{"compound": "samarium erbium oxide SmErO3", "space_group": "Pnma, orthorhombic", "method": "r2SCAN+rVV10", "volume [A^3/atom]": 14.1}
{"compound": "scandium selenide ScSe5", "space_group": "Cmcm, orthorhombic", "method": "r2SCAN+rVV10", "volume [A^3/atom]": 25.7}
{"compound": "Sr2Y3N3H4", "space_group": "I4/mmm, tetragonal", "method": "r2SCAN meta-GGA", "volume [A^3/atom]": 14.2}
{"compound": "Ti-Nb-Cu compound TiNb2Cu", "space_group": "P4/nmm, tetragonal", "method": "r2SCAN meta-GGA", "volume [A^3/atom]": 16.1}
{"compound": "CaTi2O4-type magnesium chromite", "method": "r2SCAN+U", "volume [A^3/atom]": 9.4, "experimental value": "MgCr2O4 (Fd-3m): volume 10.32 Å³/atom (293 K, diffraction)"}
{"compound": "ZnInAl3As4Se", "space_group": "R3m, rhombohedral", "method": "HSE06 hybrid DFT", "volume [A^3/atom]": 24.1}
{"compound": "strontium hafnium vanadium oxide SrHfV2O8", "space_group": "P-1, triclinic", "method": "r2SCAN meta-GGA", "volume [A^3/atom]": 12.1}
{"compound": "palladium sulfide Pd3S2", "space_group": "R32, rhombohedral", "method": "r2SCAN meta-GGA", "volume [A^3/atom]": 17.2}
{"compound": "CaBrF (calcium fluorobromide)", "space_group": "R-3m, rhombohedral", "method": "r2SCAN+rVV10", "volume [A^3/atom]": 22.1}
{"compound": "Cd11Ge2Te11", "space_group": "Pmm2, orthorhombic", "method": "r2SCAN+rVV10", "volume [A^3/atom]": 33.6}
{"compound": "K2CuVSe2S2", "space_group": "P-1, triclinic", "method": "r2SCAN meta-GGA", "volume [A^3/atom]": 26.3}
{"compound": "titanium tantalum oxide TiTaO4", "space_group": "I-4m2, tetragonal", "method": "DFT (PBEsol)", "volume [A^3/atom]": 12.2}